Computed values

* C6 Ti5 Zr1 (010) (#12), film thickness 4.6 Å: HISS (remark: doubtful: it includes the strain energy of another functional's geometry) surface energy γ 4.4 J/m^2
* Ag1 Bi1 La2 (#123), neutral Ag-on-Bi antisite defect ($\mathrm{Ag_{Bi}}$), supercell size: 32 atoms, reference: pure elements: PBEsol defect formation energy 1.7 eV
* Al1 In1 La1 (#157), Sn-on-In substitution ($\mathrm{Sn_{In}}$), 1 of 9 replaced: PBEsol electronic DOS in a window of about ±0.4 eV centered on the Fermi energy 0.624 states/eV per atom
* HfTe$_5$ (hafnium pentatelluride), neutral Te-site vacancy ($\mathrm{V_{Te}}$) (site 2 of 5) in a sheet, 30-atom supercell, Hf-rich conditions: r2SCAN defect formation energy -0.2 eV
* ordered Mg$_{0.5}$Hg$_{0.25}$Zn$_{0.25}$S (11$\bar{2}$0) (#156), film thickness 6.0 Å: PBEsol+D3(BJ) (remark: doubtful: it includes the strain energy of another functional's geometry) surface energy γ 0.8 J/m^2
* Ge1 Sn2 Te4 (#12): PET-OMAD-S (machine-learned potential) arithmetic mean of the Voigt and Reuss shear moduli 22.04 GPa, Hill-averaged Young's modulus 56.04 GPa, ν$_H$ 0.271, polycrystalline longitudinal sound velocity 3.276 km/s, isotropic aggregate V$_S$ 1.835 km/s, θ$_D$ from elastic constants 196.3 K
* InGa2Al2Sb5 (Cm), (010) surface, 8.8 Å film: HSE06 ionization energy 5.1 eV
* Mg1 Ti2 Zr3 (#123), neutral Ti-site vacancy ($\mathrm{V_{Ti}}$), supercell size: 24 atoms, reference: pure elements: optB88-vdW (remark: doubtful: it includes the strain energy of another functional's geometry) defect formation energy 2.1 eV
* Bi5 La6 Sb1 (010) (#12), film thickness 13.9 Å: HSE12s electron work function 3.6 eV
* ordered Hg$_{0.75}$Zn$_{0.125}$Cd$_{0.125}$Te (#1): BEEF-vdW Hg$_3$ZnTe$_4$–Hg$_3$CdTe$_4$ mixing energy (Pc endmembers as reference) 0.412 meV atom⁻¹
* As1 Fe3 (#223), Al-on-As substitution ($\mathrm{Al_{As}}$), 1 of 8 replaced: PBEsol (remark: doubtful) net μ$_{spin}$ per cell 54.08 Bohr magnetons
* Co1 Pt1 Zn2 (110) (#225), film thickness 4.2 Å: PET-OMat-S (machine-learned potential) surface energy γ 1.3 J/m^2
* Ga6 Ir4 Y1, thin (001)-oriented layer, approximately 9 Å thick, indexed in the unit cell of the ordered structure: HSE06 calculated electronic band gap 0.0 eV
* Bi1 In1 S2 (010) (#12), film thickness 5.6 Å: HSE06 (remark: doubtful: it includes the strain energy of another functional's geometry) surface energy γ 0.3 J/m^2
* Hf1 Ir1 Sn1, thin (110)-oriented layer, t ≈ 9 Å, outermost Ir atoms replaced with Pt: HSE06 (remark: doubtful: this k-mesh is coarse for a metal) electron work function 4.4 eV
* Ru1 Ti4 (10$\bar{1}$0) (#166), film thickness 8.9 Å: HSE03 electron work function 3.4 eV
* Nb2 Pt1 Se6 (#12), 2D slab, 1L: r2SCAN+rVV10+SOC electronic DOS in a window of about ±0.2 eV centered on the Fermi energy 0.190 states/eV per atom
* Bi1 Ge1 Na1 Te3 (#156): rVV10 (remark: doubtful: it includes the strain energy of another functional's geometry) formation energy per atom -0.4 eV atom⁻¹
* F6 Ra1 Sr2 (100) (#139), film thickness 6.3 Å: r2SCAN E$_{vac}$ − E$_{CBM}$ 0.6 eV
* TiS$_3$ (titanium trisulfide) (#11), Al-on-S substitution ($\mathrm{Al_{S}}$) (site 2 of 3), 1 of 24 replaced: r2SCAN+D3(BJ) calculated maximum bandgap in the neighbourhood of the Fermi energy 0.312 eV, calculated energy gap between occupied and unoccupied states 0.000 eV; vs expt.: undoped TiS3 (P21/m): band gap 1.3 eV
* tetradymite-type Sb$_2$SeTe$_2$: GW (G0W0@r2SCAN) calculated maximum bandgap in the neighbourhood of the Fermi energy 0.260 eV, calculated energy gap between occupied and unoccupied states 0.260 eV; vs expt.: band gap 0.34 eV (296 K, optical transmission)
* orthorhombic CaNbO$_3$ (100), film thickness 11.3 Å: r2SCAN average nearest-neighbor distance 2.054 Å, z$_{max}$ − z$_{min}$ of the slab's atomic positions 10.29 Å, shortest nearest-neighbor distance 1.848 Å
* MgO (magnesium oxide), Ga-on-Mg substitution ($\mathrm{Ga_{Mg}}$), 1 of 16 replaced: r2SCAN net μ$_{spin}$ per cell 0.968 Bohr magnetons, largest on-site spin moment 0.400 Bohr magnetons
* MgFeF4 (C2/c): r2SCAN shortest nearest-neighbor distance 1.969 Å
* Mg1 Sc4 Y5 (#123): MACE-MPA-0 (machine-learned potential) volume per atom 28 Å^3/atom
* Al1 Ta1 (100) (#141), film thickness 9.8 Å: PBEsol surface energy γ 2.3 J/m^2
* beta-lead dioxide (001), film thickness 3.4 Å: HSE06 ionization energy 9.1 eV
* D022 TiAl3 (I4/mmm), Co substituting for Al (site 1 of 2), 1 in 27: PBEsol substitutional energy 1.4 eV
* Pt1 Ru1 (#12), Zn-on-Pt substitution ($\mathrm{Zn_{Pt}}$), 1 of 18 replaced: SevenNet-0 (machine-learned potential) substitutional energy -1.0 eV
* Ga1 Mg6 Sn1 (#123), neutral Ga-on-Mg antisite defect ($\mathrm{Ga_{Mg}}$) (next to 4 Ga and 8 Mg), supercell size: 32 atoms, reference: pure elements: r2SCAN defect formation energy -0.1 eV
* BaRh2In (R-3m), (10-10) surface, 8.0 Å film: HSE06 (remark: doubtful: it includes the strain energy of another functional's geometry) surface energy γ 1.0 J/m^2
* Co6 Mg1 Zn6 (#71), neutral Co-on-Zn antisite defect ($\mathrm{Co_{Zn}}$) (site 2 of 3), supercell size: 26 atoms, reference: pure elements: PBEsol defect formation energy 0.7 eV